Computed values

We ran MS2 on NiMn2SnO6 [R3, #146] and found that its largest local magnetic moment (spin contribution) is 4.029 μ_B. When half-Heusler CePdBi is calculated with GGA-PBE, the largest local magnetic moment (spin contribution) is 0.832 μ_B. When RbTl2CrO3 [Pnma, #62] is calculated with PBE+U, the largest local magnetic moment (spin contribution) is 2.900 μ_B. We ran r2SCAN meta-GGA on Co2Bi2Cr2O9 [P21/c] and found that its largest local magnetic moment (spin contribution) is 2.650 μ_B. When CaFe2Sb3O8 [Ama2] is calculated with r2SCAN meta-GGA, the largest local magnetic moment (spin contribution) is 4.030 μ_B. When Ba6Cr2W3O18 [R-3m, #166] is calculated with r2SCAN meta-GGA, the largest local magnetic moment (spin contribution) is 2.800 μ_B. We ran r2SCAN meta-GGA on CaYCr2O6 [Pmn2_1, #31] and found that its largest local magnetic moment (spin contribution) is 2.480 μ_B. When Ni8Pb2Sb [P4/mmm, #123] is calculated with GGA-PBE, the largest local magnetic moment (spin contribution) is 0.000 μ_B. We ran GGA-PBE on FeNi5O6 [C2/m] (+1% biaxial strain in the (001) plane) (remark: not the ground state) and found that its largest local magnetic moment (spin contribution) is 3.603 μ_B, its strain energy per atom is 1.286 meV per atom and its direction-averaged in-plane stress σip (positive for tension) is 2.212 GPa. We ran GGA-PBE on Li2Ni3NbO8 [P6_3mc, #186] (-1.5% equibiaxial strain in (0001)) and found that its largest local magnetic moment (spin contribution) is 0.723 μ_B, its strain energy per atom is 3.772 meV per atom and its direction-averaged in-plane stress σip (positive for tension) is -3.938 GPa. When weberite-type Ag2NiGaF7 is calculated with PBE+U, the largest local magnetic moment (spin contribution) is 1.840 μ_B. We ran GGA-PBE on CuAlCr4S8 [F-43m, #216] and found that its largest local magnetic moment (spin contribution) is 2.689 μ_B. In the lab, CuAlCr4S8 (F-43m) shows an ordered moment of 2.2 μB (for Cr, 2 K, powder neutron diffraction). We ran DFT-LDA on LiCrS2 [P-3m1, #164] (remark: not the ground state) and found that its largest local magnetic moment (spin contribution) is 2.572 μ_B. When it is measured, the ordered moment is 2.26 μB (for Cr, powder neutron diffraction). When CuCrO2F2 [P2_1/m, #11] is calculated with PBE+U, the largest local magnetic moment (spin contribution) is 2.240 μ_B. We ran r2SCAN meta-GGA on NaFeHf2O6 [Amm2, #38] (remark: not the ground state) and found that its largest local magnetic moment (spin contribution) is 3.688 μ_B. We ran GGA-PBEsol on cuprous chromite [C2/m, #12] and found that its largest local magnetic moment (spin contribution) is 2.261 μ_B. As measured, CuCrO2 (R-3m) has an ordered moment of 2.8 μB (single crystal, for Cr, 5 K, neutron diffraction). When LiCo3O6 [C2/m, #12] (+2% equibiaxial strain in (001)) is calculated with GGA-PBEsol, the largest local magnetic moment (spin contribution) is 0.547 μ_B, the strain energy per atom is 9.279 meV per atom and the direction-averaged in-plane stress σip (positive for tension) is 7.782 GPa. We ran r2SCAN meta-GGA on a sheet of Zr2VWTe8 (remark: not the ground state; doubtful) and found that its largest local magnetic moment (spin contribution) is 1.863 μ_B. When Rb2Ni3GeF12 [R-3m, #166] is calculated with r2SCAN meta-GGA, the largest local magnetic moment (spin contribution) is 1.760 μ_B. We ran GGA-PBE on MnHfO3 [R3c] (-0.75% biaxial strain in the (0001) plane) and found that its largest local magnetic moment (spin contribution) is 4.356 μ_B, its strain energy per atom is 1.357 meV per atom and its direction-averaged in-plane stress σip (positive for tension) is -2.219 GPa. We ran r2SCAN meta-GGA on CsRbMn2O3 [Pnma, #62] and found that its largest local magnetic moment (spin contribution) is 4.230 μ_B. We ran GGA-PBEsol on Fe2OF3 [Amm2, #38] and found that its largest local magnetic moment (spin contribution) is 3.847 μ_B. We ran PBEsol0 on copper cobalt tin sulfide [Fmm2, #42] (under uniaxial strain of +3% in the [001] direction) and found that its largest local magnetic moment (spin contribution) is 2.408 μ_B. We ran HSEsol on Mn2SeTe [R3m, #160] (magnetic moments reversed on every other (0001) plane) and found that its largest local magnetic moment (spin contribution) is 4.294 μ_B. We ran PBE+U on calcite-type vanadium borate and found that its largest local magnetic moment (spin contribution) is 1.879 μ_B. When CdSnCu2O4 [C2] is calculated with revPBE (remark: doubtful: the run may have ended in a false, metastable or unconverged electronic or spin state), the largest local magnetic moment (spin contribution) is 0.002 μ_B. We ran HSEsol on MoReTe4 [P-6m2, #187] (under 3 GPa pressure) and found that its largest local magnetic moment (spin contribution) is 0.915 μ_B. We ran GGA-PBEsol on RuCoSi2 [P21] (-2% biaxial strain in the (001) plane) and found that its largest local magnetic moment (spin contribution) is 0.000 μ_B, its strain energy per atom is 9.936 meV per atom and its direction-averaged in-plane stress σip (positive for tension) is -7.107 GPa. We ran GGA-PBE on Ba2MnSnO6 [P-3m1, #164] and found that its largest local magnetic moment (spin contribution) is 2.761 μ_B. When Ti2Ta2Ru5Ni [P4mm] is calculated with DFT-LDA (remark: doubtful: the smearing may have much effect on the result), the largest local magnetic moment (spin contribution) is 0.000 μ_B. When K6IrCrF12 [R-3m] is calculated with DFT-LDA, the largest local magnetic moment (spin contribution) is 2.691 μ_B. When samarium arsenate [I4_1/a, #88] is calculated with GGA-PBEsol, the largest local magnetic moment (spin contribution) is 4.960 μ_B.